- rhombohedral CuKF6 (R-3): B1WC calculated E_gap 2.4 eV
- Ta6ZrRu (I4/mmm), on the lattice of Ta6VRu: WC calculated E_gap 0.0 eV
- orthorhombic BiTi2Sb3 (Fmm2), under biaxial strain of -0.5% in the (001) plane: vdW-DF calculated E_gap 0.0 eV
- SrFeRuO6 (P-31m): PBEsol+DMFT calculated E_gap 0.0 eV
- cubic PdTe (Fm-3m), under biaxial strain of +1.5% in the (001) plane: r²SCAN+rVV10 calculated E_gap 0.0 eV [experiment: unstrained PdTe (P63/mmc): band gap 0 eV (a metal, no gap)]
- orthorhombic Mo3ZrS8 (Imm2): rev-vdW-DF2 calculated E_gap 0.0 eV
- La4Ru4AlGa (C2): HSE calculated E_gap 0.0 eV
- Ta3V2Ni (Cmmm): SCAN+rVV10 calculated E_gap 0.0 eV